DFT results

## titanium vanadium boride (TiVB2) (P4/mmm), using the TiVC2 cell parameters
MACE-MPA-0 (machine-learned potential) results
remark: without LO-TO splitting
top optical phonon: 795 cm-1

## cesium gold telluride (CsAu3Te2) (P-3m1)
DFT (PBEsol) results
remark: without LO-TO splitting
top optical phonon: 202 cm-1

## α-LiAlO2 (R-3m)
DFT (PBE) results
remark: without LO-TO splitting
top optical phonon: 706 cm-1

## ZnPt (P-6m2)
DFT (PBEsol) results
remark: without LO-TO splitting
top optical phonon: 238 cm-1

## LiF (Fm-3m), -1% biaxial strain in the (111) plane
DFT (PBEsol) results
remark: without LO-TO splitting
top optical phonon: 329 cm-1
measured: unstrained LiF (Fm-3m): highest zone-centre phonon 305.2 cm⁻¹

## TaRuRhAl (P4mm)
DFT (PBEsol) results
remark: without LO-TO splitting
top optical phonon: 341 cm-1

## B2 IrAl (Pm-3m), at p = 10 GPa
DFT (PBEsol) results
remark: without LO-TO splitting
top optical phonon: 320 cm-1

## Heusler HfPd2Al (Fm-3m)
PET-OMAD-S (machine-learned potential) results
remark: without LO-TO splitting
top optical phonon: 239 cm-1

## potassium sodium antimonide (KNa2Sb) (Fm-3m), at p = 3 GPa
DFT (PBEsol) results
remark: without LO-TO splitting
top optical phonon: 174 cm-1

## Nb-Mo compound NbMo (Cmme)
DFT (PBEsol) results
remark: without LO-TO splitting
top optical phonon: 251 cm-1

## marcasite-type RuAs2, biaxially strained by -1% in the (001) plane
DFT (PBEsol) results
remark: without LO-TO splitting
top optical phonon: 315 cm-1

## cassiterite (SnO2), -3% biaxial (001) strain at constant perpendicular cell length
PBEsol+D3 results
remark: without LO-TO splitting
top optical phonon: 813 cm-1
measured: unstrained SnO2 (rutile, P42/mnm): highest zone-centre phonon 782 cm⁻¹ (single crystal, B2g)

## scandium aluminum nitride (ScAlN2) (R-3m), shear strain of +2.25% between the [0001] and [11-20] directions
DFT (PBEsol) results
remark: without LO-TO splitting
top optical phonon: 684 cm-1

## WSiC2 (P3m1)
DFT (r2SCAN) results
remark: without LO-TO splitting
top optical phonon: 783 cm-1

## Ni-Ag-Cu compound NiAgCu2 (I4/mmm)
DFT (PBEsol) results
remark: without LO-TO splitting
top optical phonon: 249 cm-1

## half-Heusler LuAuSn
DFT (LDA) results
remark: without LO-TO splitting
top optical phonon: 148 cm-1

## Ta-Nb-W compound TaNbW2 (P4/mmm)
DFT (r2SCAN) results
remark: without LO-TO splitting
top optical phonon: 240 cm-1

## c-BN, biaxially strained by -4.5% in the (001) plane
SevenNet-0+D3(BJ) (machine-learned potential) results
remark: without LO-TO splitting
top optical phonon: 862 cm-1
measured: unstrained BN (zinc blende (cubic), F-43m): highest zone-centre phonon 1056 cm⁻¹ (Raman scattering)

## delafossite CuAlO2 (R-3m), +0.5% biaxial strain in the (0001) plane
rigid-ion Morse (force field) results
remark: without LO-TO splitting
top optical phonon: 939 cm-1
measured: unstrained CuAlO2 (rhombohedral delafossite, R-3m): highest zone-centre phonon 767.2 cm⁻¹ (Raman spectroscopy)

## Ta2CuAl5 (P4/mmm)
DFT (PBEsol) results
remark: without LO-TO splitting
top optical phonon: 355 cm-1

## L12 ScPt3
DFT (PBEsol) results
remark: without LO-TO splitting
top optical phonon: 234 cm-1

## SrPd2Si2 (I4/mmm)
DFT (PBEsol) results
remark: without LO-TO splitting
top optical phonon: 314 cm-1

## magnesium oxide (MgO) (Fm-3m), biaxially strained by +1.2% in the (001) plane
DFT (PBEsol) results
remark: without LO-TO splitting
top optical phonon: 413 cm-1
measured: unstrained MgO (rocksalt, Fm-3m): highest zone-centre phonon 396 cm⁻¹ (single crystal, 300 K, infrared spectroscopic ellipsometry)

## L12 TaIr3 (Pm-3m)
DFT (PBEsol) results
remark: without LO-TO splitting
top optical phonon: 179 cm-1

## tungsten ruthenium nitride (WRuN) (R3m)
DFT (PBEsol) results
remark: without LO-TO splitting
top optical phonon: 539 cm-1

## SnGe4Pb (I-4m2)
PET-OMAD-S (machine-learned potential) results
remark: without LO-TO splitting
top optical phonon: 234 cm-1

## Nb-Ir compound NbIr3 (Pm-3m), using the HfIr3 cell parameters
PET-MAD-S 1.6 (machine-learned potential) results
remark: without LO-TO splitting
top optical phonon: 155 cm-1

## antifluorite Mg2Sn (Fm-3m), biaxially strained by +1.5% in the (001) plane
optB88-vdW results
remark: without LO-TO splitting
top optical phonon: 248 cm-1
measured: unstrained Mg2Sn (antifluorite, Fm-3m): highest zone-centre phonon 221 cm⁻¹ (ceramic, 300 K, Raman spectroscopy)

## tetragonal PdO (P4_2/mmc)
DFT (PBE) results
remark: without LO-TO splitting
top optical phonon: 561 cm-1
measured: highest zone-centre phonon 651 cm⁻¹ (B1g, highest of Raman-active modes only, Raman scattering)

## zinc-blende ZnS (F-43m), +1.5% axial strain in the [001] direction
DFT (PBEsol) results
remark: without LO-TO splitting
top optical phonon: 280 cm-1
measured: unstrained ZnS (F-43m): highest zone-centre phonon 276.9 cm⁻¹ (inelastic neutron scattering at room temperature)

## molybdenum titanium nitride (MoTi2N3) (I4/mmm)
PET-OMAD-S (machine-learned potential) results
remark: without LO-TO splitting
top optical phonon: 587 cm-1

## rock-salt HfN, -0.8% axial strain in the [110] direction
DFT (PBEsol) results
remark: without LO-TO splitting
top optical phonon: 510 cm-1